Crystal & Symmetry & Case & Functional & Remark & Result & experiment \\
\hline
CuV & P4/mmm, #123 & - & r²SCAN+SOC & - & electronic DOS in a window of about ±0.2 eV centered on the Fermi energy 1.188 states/eV per atom & - \\
Zn7CdTe8 & R3m, #160 & - & DFT (PBEsol) & - & cell volume per atom 28.7 Å3/atom & - \\
InGaSb2 & P4/mmm & +2% uniaxial strain along [110] & DFT (PBEsol) & - & cell volume per atom 25.8 Å3/atom & - \\
AuFeSb4 & P2/m, #10 & (001)-plane biaxial strain: +1.5% & WC & - & electronic DOS in a window of about ±0.2 eV centered on the Fermi energy 0.606 states/eV per atom; strain energy 5.676 meV per atom; mean biaxial stress (tension positive) 2.509 GPa & - \\
CdMg3O4 & Pmmm, #47 & - & PBEsol+SOC & - & theoretical direct gap Eg,dir 2.664 eV & - \\
CoIrTi4 & P4/mmm, #123 & strained +2.4% in shear between [100] and [001] & DFT (PBEsol) & - & ⟨dNN⟩ 2.585 Å; shortest Ti–neighbor distance in the first coordination shell 2.532 Å; largest Ti–ligand distance in the first coordination shell 3.325 Å & - \\
Mg4SiGe3P2As6 & P1, #1 & - & DFT (r2SCAN) & - & a 6.829 Å; b 6.869 Å; cell parameter along the c axis 8.338 Å; ρ 3.756 g/cm3; ⟨dNN⟩ 2.402 Å; shortest As–neighbor distance in the first coordination shell 2.358 Å & - \\
WTa2Mo2C5 & R3m & - & GAM & doubtful: it includes the strain energy of another functional's geometry & formation enthalpy 0.41 eV per atom & - \\
AlPTe2Se2 & P1 & - & MS-PBEl & doubtful & directionally averaged hole effective mass (harmonic mean) 0.925 m_0 & - \\
HfZnCu2S4 & P-42m, #111 & - & DFT (r2SCAN) & - & electron band mass 0.55 m_0 & - \\
Cu2Ag3Ni2 & C2/m, #12 & - & DFT (PBEsol) & - & cell volume per atom 13.3 Å3/atom & - \\
WSBr4 & P-1, #2 & at 1 gigapascals & HSE06+D3 & - & cell volume per atom 28.8 Å3/atom & WSBr4 (P21/c) at ambient pressure: volume = 29.21 Å³/atom (diffraction) \\
WSb4 & C2/c, #15 & - & HSE12s & - & theoretical E_gap 0.00 eV & - \\
B2SbAs & Cm, #8 & +2% strain applied along the [100] axis & GW (G₀W₀@r²SCAN) & - & theoretical direct gap Eg,dir 1.223 eV & - \\
ZrHfC2 & P-3m1, #164 & - & MACE-MPA-0 (machine-learned potential) & - & energy relative to the P63/mmc ordering 6.825 meV per atom & - \\
NbNaS2 & P-6m2, #187 & (0001)-plane biaxial strain: -1% & DFT (r2SCAN) & - & electron band mass 0.54 m_0 & - \\